LDA gives MgTiB₄ (space group No. 47) a cell volume per atom of 8.6 Å^3/atom.
PBEsol predicts that tetragonal YC2 (space group I4/mmm) has a cell volume per atom of 13.5 Å^3/atom. In experiments on it, the volume is 13.95 Å³/atom (diffraction).
PBEsol gives MgGeN₂ (space group No. 156) (+0.75% biaxial strain in the (0001) plane) a cell volume per atom of 12.1 Å^3/atom.
bond-order (force field) predicts that wurtzite ZnTe (space group P63mc) has a cell volume per atom of 27.4 Å^3/atom. When it is measured, the volume is 27.59 Å³/atom (diffraction).
PBEsol gives Ta3TiC4 (space group Pm-3m) a cell volume per atom of 10.7 Å^3/atom.
revPBE+D3(BJ) gives hexagonal MgB₂ a cell volume per atom of 9.2 Å^3/atom. Measurements on it find a volume of 9.68 Å³/atom (diffraction).
PBE predicts that BN (space group F-43m) has a cell volume per atom of 6.0 Å^3/atom. In the lab, BN (F-43m) shows a volume of 5.91 Å³/atom (diffraction).
PBE+D3(BJ) predicts that CaPb₃ (space group No. 221) has a cell volume per atom of 29.1 Å^3/atom. As measured, it has a volume of 29.25 Å³/atom (diffraction).